DFT results

Crystal	Space group	System	Functional	Remark	net spin moment [μB per atom]	experiment
half-Heusler SnPtMn	-	at 12 GPa	GGA-PBEsol	-	1.1	SnPtMn (C1b, F-43m) at ambient pressure: saturation moment per atom 1.17 μB
PbCdMnFe	P4mm, no. 99	at 6 GPa	SCAN	-	1.6	-
SnVHf2Se8	P-3m1, no. 164	+4.5% shear strain between [11-20] and [1-100]	GGA-PBE	-	0.1	-
SnInPd3Ni3	Pmm2, no. 25	-	r²SCAN	-	0.3	-
Ni2CoMn	Pmm2, no. 25	-1.5% biaxial strain in the (001) plane	GGA-PBEsol	doubtful	1.0	-
MoNbO5	Amm2, no. 38	-	RPBE	-	0.1	-
ReVS3Te	P3m1, no. 156	-	vdW-DF2	-	0.1	-
vanadium difluoride (VF2)	P4_2/mnm, no. 136	-	r2SCAN0	-	1.0	-
Co3Zn6Al4	P63/mmc	-	GGA-PBE	-	0.0	-
VMnP	P4/nmm	-	GGA-PBEsol	-	0.3	-
FeNa2S2O6	C2/m, no. 12	-	PBE+U	-	0.0	-
NiTiCl6	R3	-3% biaxial strain in the (0001) plane	revPBE	-	0.2	-
Ru2Co2PdNi3	Pmm2	on the lattice of Fe2Co2PdNi3	WC	-	0.6	-
CdI2-type iron diiodide	-	+1% uniaxial strain along [11-20]	DFT-LDA	-	0.0	-
Cr4MgO8	F-43m, no. 216	spins ferromagnetic	LAK	-	0.8	-
CuCo	P-6m2, no. 187	+1.6% biaxial strain in the (10-10) plane, other dimensions held	vdW-DF	-	0.8	-
NbTaTi2O8	C2/m, no. 12	-	MS2	-	0.1	-
Cr2LaKO6	P4/mmm, no. 123	at 2 GPa	HSE	-	0.4	-
Bi2FeAlO6	P4/mmm	-	LAK	-	0.5	-
ScNi4Zn8	I4/mmm	-	GGA-PBE	-	0.0	-
CsCl-type FeV	-	-0.5% biaxial strain in the (001) plane	DFT-LDA	-	0.4	unstrained FeV (Pm-3m): net moment 0.41 μB/atom (roughly)
Pt9FeMn2	P4/mmm, no. 123	-	GGA-PBE	-	1.1	-
RuTiCa2O6	Fm-3m, no. 225	-	r²SCAN	-	0.2	-
Cu2CoSn	Fm-3m	at 8 GPa	GGA-PBEsol	-	0.1	-
Ni4CoMn3	Cmmm, no. 65	-	GGA-PBE	doubtful	1.8	-
CsCl-type iron rhodium	-	-	r²SCAN	-	2.2	saturation moment per atom 1.85 μB (CsCl-type, polycrystal, 52.0 at.% Rh; high-temperature ferromagnetic phase, extrapolated to 0 K, magnetization)
RbFe2F7	Cmmm	-	PBE+U	-	0.0	-
AgFeZrO4	Pnma	-	r²SCAN	-	0.0	-
stannite copper manganese tin sulfide	I-42m, no. 121	+3% biaxial strain in the (110) plane, other dimensions held	GGA-PBEsol	-	0.6	unstrained Cu2MnSnS4 (I-42m): saturation moment per atom 0.5875 μB (in a saturating field, 1.4 K, vibrating-sample magnetometry)
PdCoFe2	P4/mmm, no. 123	-	GGA-PBEsol	-	1.9	-
antiperovskite MgCCo3	-	spins alternating (111) planes	DFT-LDA	-	0.0	-
orthorhombic CrVO4	Cmcm	-	GGA-PBEsol	not the ground state	0.5	-